Simulation summary

Compound & Space group & Case & Theory & Remark & Result & measured \\
\hline
ZnMgSi2P4 & I-4 & substitutional Au impurity at the Zn site (Au(Zn)), 1 in 5 & optB88-vdW & - & total magnetization of the cell 0.925 μB; largest atomic spin magnetic moment 0.151 μB & - \\
Cu4In3AlO8 & P-3m1 & neutral In vacancy (site 2 of 2), 48-atom cell, from the pure elements & MACE-MPA-0 (machine-learned potential) & - & E_f 5.0 eV & - \\
FeCa4O5(100) surface & I4/m & 11.0 Å film & r2SCAN meta-GGA & - & ⟨d_NN⟩ 2.202 angstrom; height difference between the highest and lowest nuclei in the film 10.51 angstrom; minimum atomic pair distance r_min 2.042 angstrom & - \\
Mg2Ga & P63/mmc & (0001) surface, 14.4 Å film & r2SCAN meta-GGA & - & mean density of states in a window of roughly ±0.2 eV centred on E_F 0.370 states/eV per atom & - \\
Mg3BN3 & P4/mmm & Si substituting for N (6-fold site), 1 in 24 & mBJ & doubtful: the moment doesn't fit the electron count, so bands are partly filled on this k-mesh & total magnetization of the cell 1.216 μB; largest atomic spin magnetic moment 0.288 μB & - \\
Sn3IrLa & - & (100)-oriented film, about 10 Å thick (on the ordered crystal's own axes) & r2SCAN meta-GGA & - & vacuum work function 4.2 eV & - \\
Pd3Ta & P6_3/mmc & - & DFT (PBEsol) & - & mean atomic volume 15 Å³/atom & Pd3Ta (I4/mmm): volume 15.01 Å³/atom (diffraction) \\
TiFe2Al5 & I4/mmm & (100) surface, 3.9 Å film & r2SCAN meta-GGA & - & vacuum work function 4.3 eV & - \\
Mg2MnPd3 & P-3m1 & neutral H interstitial, 36-atom cell & DFT (PBEsol) & not the ground state & mean density of states in a window of roughly ±0.4 eV centred on E_F 0.437 states/eV per atom; spin polarization near E_F -23.65 %; total magnetization of the cell 25.84 μB; largest atomic spin magnetic moment 3.943 μB & - \\
Al3Au3La(100) surface & Pmmn & 8.8 Å film & HSE06 hybrid DFT & doubtful: it includes the strain energy of another functional's geometry & surface formation energy 1.2 J m-2 & - \\
MnTeMoO6 & - & neutral Mn vacancy (V(Mn)) in a sheet, 36-atom cell & HISS & - & calculated width of the largest electronic gap close to E_F 2.890 eV; calculated E_LUMO − E_HOMO 2.890 eV; total magnetization of the cell 13 μB; largest atomic spin magnetic moment 4.375 μB & - \\
alpha-gallium fluoride(10-10) surface & - & 5.8 Å film & HSE06 hybrid DFT & - & CBM depth below vacuum 4.9 eV & - \\